Calculated properties

Task: estimate the SevenNet-0+D3(BJ) (machine-learned potential) result for Mg2Cd2Se3Te (P3m1) (+3.6% biaxial strain in the (0001) plane, other dimensions held).
Answer: lowest zone-center optical phonon frequency (negative if imaginary) 30.63 1/cm

Q: What does PET-MAD-S 1.6+D3(BJ) (machine-learned potential) give for BiSb3Te6 (R3m) (-2.4% uniaxial strain along [1-100])?
A: The ΔE vs. the undeformed cell is 2.787 meV atom⁻¹ and the tension-positive uniaxial stress is -1.101 GPa.

Task: estimate the DFT-PBEsol result for WS2 (P2_1/c) (under uniaxial strain of -3% in the [001] direction, other dimensions fixed).
Answer: D(E) averaged from about 0.4 eV below to about 0.4 eV above E_F 0.232 states/eV per atom, ΔE vs. the undeformed cell 10.04 meV atom⁻¹ and tension-positive uniaxial stress -6.641 GPa

Task: estimate the DFT-r2SCAN result for LuSc2N3 (Immm) (remark: without LO-TO splitting).
Answer: highest-frequency Γ mode without LO–TO splitting 567 1/cm

Q: What does DFT-PBE give for Ga4AsSb3 (Amm2) (under uniaxial strain of +1% in the [010] direction, other dimensions fixed)?
A: The ΔE vs. the undeformed cell is 0.817 meV atom⁻¹ and the tension-positive uniaxial stress is 0.919 GPa.

Q: What does DFT-PBEsol give for BeCd3S2Se2 (P3m1)?
A: The directional harmonic mean hole mass ⟨1/m_h*⟩⁻¹ is 0.332 m₀, the G_VRH is 18.04 GPa, the Young's modulus (Voigt–Reuss–Hill average) is 49.19 GPa, the elastic modulus C11 is 77.65 GPa and the elastic modulus C12 is 45.51 GPa.

Q: What does DFT-PBEsol give for La3In4Ge (I4/mcm) (+0.75% biaxial strain in the (110) plane)?
A: The lattice parameter along the a axis is 8.529 Å, the c lattice constant is 12.09 Å, the density is 7.168 g cm⁻³, the mean NN distance is 3.019 Å, the shortest In–neighbor distance in the first coordination shell is 2.932 Å and the longest center-to-vertex distance in the In coordination polyhedron is 3.530 Å.
In the lab, unstrained La3In4Ge (I4/mcm) shows a = 8.517, c = 11.902 Å (single crystal, single-crystal X-ray diffraction).

Q: What does MACE-MPA-0 (machine-learned potential) give for NbZr2Al3N6 (P3m1)?
A: The G_VRH is 107.2 GPa, the Young's modulus (Voigt–Reuss–Hill average) is 277.7 GPa, the elastic modulus C11 is 349.5 GPa, the elastic modulus C12 is 172.9 GPa, the elastic modulus C13 is 141.0 GPa and the elastic modulus C33 is 434.3 GPa.

Task: estimate the DFT (LDA) result for W2V2SeTe7 (Pm) (remark: doubtful: it includes the strain energy of another functional's geometry).
Answer: E_f -0.27 eV per atom

Task: estimate the DFT-PBEsol result for TiNbN2 (P4/mmm) (-2.4% biaxial strain parallel to (001)).
Answer: lattice parameter along the a axis 2.974 Å, c lattice constant 4.333 Å, density 7.311 g cm⁻³, mean NN distance 2.103 Å, shortest N–neighbor distance in the first coordination shell 2.103 Å and longest center-to-vertex distance in the N coordination polyhedron 2.167 Å

Q: What does DFT-PBEsol give for WN (P6_3/mmc)?
A: The lattice parameter along the a axis is 2.835 Å, the c lattice constant is 11.51 Å, the density is 16.40 g cm⁻³, the mean NN distance is 2.162 Å, the shortest W–neighbor distance in the first coordination shell is 2.144 Å and the longest center-to-vertex distance in the W coordination polyhedron is 2.216 Å.
Experiment gives WN (hexagonal, P-6m2) a density of 15940 kg/m³.

Q: What does PBE+D3(BJ)-ATM give for NaLiO2 (P3m1)?
A: The effective mass of electrons is 0.77 m₀.

Q: What does HSE06@PBE give for Pb3Zr2SnO9 (P4/mmm) (external pressure of 4 GPa)?
A: The calculated lowest direct band-gap energy E_dir is 3.732 eV.

Task: estimate the DFT-PBEsol result for Mg4GeSiO8 (P3m1) (+1.5% biaxial strain parallel to (10-10)).
Answer: c lattice constant 4.944 Å, density 3.536 g cm⁻³, mean NN distance 1.815 Å, shortest Mg–neighbor distance in the first coordination shell 2.033 Å, longest center-to-vertex distance in the Mg coordination polyhedron 2.295 Å and strain perpendicular to the (10-10) plane -1.122 %

Q: What does DFT-r2SCAN give for HgZnAl6 (P4/mmm) (-2.4% biaxial strain parallel to (110))?
A: The lattice parameter along the a axis is 4.061 Å, the c lattice constant is 7.913 Å, the density is 5.451 g cm⁻³, the mean NN distance is 2.778 Å, the shortest Zn–neighbor distance in the first coordination shell is 2.771 Å and the longest center-to-vertex distance in the Zn coordination polyhedron is 2.941 Å.

Q: What does DFT-PBEsol give for W?
A: The elastic modulus C44 is 151.7 GPa, the T_m is 3532 K, the Poisson's ratio ν_H in the Hill approximation is 0.291, the speed of sound (longitudinal, polycrystalline) is 5.255 km s⁻¹, the transverse elastic wave velocity in the polycrystal is 2.851 km s⁻¹ and the Debye temperature from elastic wave velocities is 378.1 K.
In the lab, it shows a C44 of 151.4 GPa (single crystal), a melting point of 3370 °C (approximate), a Poisson's ratio of 0.28 (polycrystal, 295 K), a longitudinal speed of sound of 5410 m/s (polycrystal, drawn), a transverse speed of sound of 2.89 km/s (ultrasonic) and a Debye temperature of 405 K (calorimetric, low-temperature limit).

Task: estimate the r²SCAN+rVV10 result for hexagonal WSi2 (-1% biaxial strain parallel to (11-20)).
Answer: V/N 13.1 Å³ per atom
In experiments on unstrained WSi2 (I4/mmm), the volume is 13.48 Å³/atom (diffraction).

Task: estimate the revPBE result for Ga2GeSiO7 (Cm).
Answer: calculated bandgap energy 2.64 eV

Task: estimate the PET-OMat-S (machine-learned potential) result for InGa2BSb4 (P3m1).
Answer: E_f 0.17 eV per atom

Q: What does CHGNet 0.3.0 (machine-learned potential) give for Fe6Co5Ni (Cmmm) (-1% biaxial strain in the (001) plane) (remark: doubtful: it relaxed to a cell whose proportions differ from the given one's by over 8%)?
A: The V/N is 11.4 Å³ per atom.

Task: estimate the DFT-PBEsol result for VTi3Si4 (Pmmm) (+1% biaxial strain parallel to (001)).
Answer: longest center-to-vertex distance in the V coordination polyhedron 2.796 Å and strain perpendicular to the (001) plane -0.942 %

Q: What does DFT-PBE give for Ba4Cd3Cr2As6 (Cmcm)?
A: The E_f is -0.59 eV per atom.

Task: estimate the PET-OMat-S (machine-learned potential) result for Ta2NbCN2 (Pm).
Answer: E_f -0.86 eV per atom

Q: What does PBE+D3(BJ) give for Al3B5Sb8 (Pm)?
A: The D(E) averaged from about 0.4 eV below to about 0.4 eV above E_F is 0.242 states/eV per atom.

Task: estimate the DFT-PBEsol result for LaZn2 (Imma) (at 2 GPa).
Answer: V/N 20.3 Å³ per atom
In the lab, LaZn2 (Imma) at ambient pressure shows a volume of 23.00 Å³/atom (diffraction).

Q: What does DFT-r2SCAN give for a nanosheet of WVTe4?
A: The mean NN distance is 2.716 Å, the thickness excluding van der Waals radii is 4.141 Å, the lattice parameter along the a axis is 3.337 Å, the cell length b is 6.393 Å and the average of the 8 shortest interatomic distances from the V site is 2.767 Å.

Task: estimate the PET-OMat-S (machine-learned potential) result for Au3Ag3Sn2 (Pm).
Answer: E_f 0.03 eV per atom

Q: What does DFT-PBEsol give for KCaCO3F (P-6m2) (-2.4% biaxial strain parallel to (0001)) (remark: without LO-TO splitting)?
A: The highest-frequency Γ mode without LO–TO splitting is 1484 1/cm.

Q: What does r²SCAN+D3(BJ) give for CdI2-type MgI2 (P-3m1) (+0.8% biaxial strain parallel to (0001))?
A: The V/N is 34.8 Å³ per atom.
When unstrained MgI2 (P-3m1) is measured, the volume is 34.18 Å³/atom (150 K, diffraction).

Task: estimate the DFT-PBEsol result for GeZnSi2O6 (R3).
Answer: calculated lowest direct band-gap energy E_dir 3.332 eV

Task: estimate the GFN1-xTB (tight binding) result for Ti4CN3 (C2/m) (-1.2% biaxial strain parallel to (001)).
Answer: V/N 9.2 Å³ per atom

Q: What does DFT-PBE give for ε-Ag3Sn (Pmmn) (+0.75% uniaxial strain along [100])?
A: The D(E) averaged from about 0.2 eV below to about 0.2 eV above E_F is 0.287 states/eV per atom, the ΔE vs. the undeformed cell is 0.187 meV atom⁻¹ and the tension-positive uniaxial stress is 0.483 GPa.